First-principles data

Mn2Pt5Ga intermetallic (Pbam) by r2SCAN => energy of the cheapest swap of two unlike atoms 0.57 eV
BBi2Mn4 (I4/mcm) by r2SCAN => density 8.80 g/cm³, energy above competing phases 158 meV/atom, cohesive energy 3.38 eV/atom, states at Fermi level 0.55 per eV per atom
C18CuN18O18Rb17 (C2), (20-1) slab by r2SCAN => surface energy 0.3 J/m²
CoCsO4Si (Pna21) by r2SCAN+U => largest atomic moment 2.88 μB, magnetisation 0.00 T, lead of parallel spins over the best other order -10 meV per magnetic atom
MgFeRu3Os2Al2Si7 (P-1), (10-1) surface by r2SCAN+rVV10 (remark: about 1.0 eV more on a face of like energy) => semilocal ionisation energy 3.54 eV, semilocal electron affinity 3.20 eV
manganese iron silicide Mn2Fe7Si3 (P-3m1), (01-12) slab by r2SCAN => surface energy 2.4 J/m²
S4SiW (Pca21) by HSE06+D3 => calculated band gap 2.5 eV
TaNiGa (Cmcm) by r2SCAN => volume 14 Å³ per atom
bismuth sulfide Bi2S3 (R-3m) by HSE06+D3 => calculated least direct gap 1.52 eV, calculated band gap with spin-orbit coupling 0.81 eV, density 6.33 g/cm³, energy above competing phases 82 meV/atom; vs observed: Bi2S3 (Pnma): smallest direct gap 1.7 eV (electrodeposited film); Bi2S3 (bismuthinite, Pnma): density 6.78 g/cm³; Bi2S3 (orthorhombic, Pnma): band gap 1.3 eV
CaCsO10Si4Tl (P-1) by r2SCAN+rVV10 => density 4.00 g/cm³, energy above competing phases 8 meV/atom, cohesive energy 5.99 eV/atom
hafnium molybdenum oxide HfMo2O6 (P21/c), (010) slab by r2SCAN => surface energy 1.6 J/m²
CoIr2 intermetallic (P-6m2) by r2SCAN => volume 13 Å³ per atom
alpha-quartz-type AlO4P by HSE06 => calculated least direct gap 7.91 eV
ScNbRu2 (F-43m), (310) surface by r2SCAN => work function 3.2 eV
titanium molybdenum carbide TiMo3C4 (P-3m1) by r2SCAN => density 7.82 g/cm³, cohesive energy 6.77 eV/atom, states at Fermi level 0.407 per eV per atom
barium nickel niobium oxide Ba2NiNbO6 (R-3m) by r2SCAN+U (remark: the magnetic order is undecided) => magnetic moment 0.1 μB per atom
potassium hafnium nitride KHf2N3 (I4/mmm) by r2SCANh => volume 15 Å³ per atom
Sc6Ti6Ta4C15 (Im-3m) by r2SCAN => volume 11 Å³ per atom
monoclinic MnS4Sb2 by r2SCAN+rVV10 => formation energy -0.5 eV per atom
PdAu7 intermetallic (I4/mmm) by r2SCAN => volume 17 Å³ per atom
BrLiO3U (Imma) by HSE06 => calculated band gap 2.9 eV
TaNbReIn (P4/nmm), (001) surface by r2SCAN => surface energy 0.5 J/m²
barium palladium sulfide BaPdS (Cmcm) by r2SCAN => volume 26 Å³ per atom
In12IrLi10Pd8Rh (F-43m) by r2SCAN+rVV10 => magnetic moment 0.0 μB per atom
Hg3SeTe2 (Imm2), (130) slab by r2SCAN+rVV10 => ionization energy 5.2 eV
As2S6Sr3 (C2/c) by optB86b-vdW => density 3.57 g/cm³, energy above competing phases 59 meV/atom
CaCu2Ga2 intermetallic (I4/mmm), (112) slab by r2SCAN => surface energy 1.1 J/m²
copper sulfide Cu2S (I4132) by r2SCAN => formation energy -0.1 eV per atom; vs observed: Cu2S (orthorhombic): formation enthalpy -79.5 kJ/mol (298 K)
molybdenum telluride MoTe (P63/m), (10-10) slab by r2SCAN => work function 5.1 eV
CaO6PrSbSr (P-1) by HSE06 (remark: 4f levels left out) => calculated band gap 5.3 eV
B3C3Na2 (P63/mcm) by a learned potential, on a structure that the potential relaxed and DFT didn't => volume by a learned potential, on a structure that it relaxed and DFT didn't 10.45 Å³ per atom, formation energy by a learned potential, on a structure that it relaxed and DFT didn't -0.022 eV per atom, energy above rivals by a learned potential, on a structure that it relaxed and DFT didn't 122 meV per atom
cesium carbide CsC8 (P6/mmm) by r2SCAN => volume 14 Å³ per atom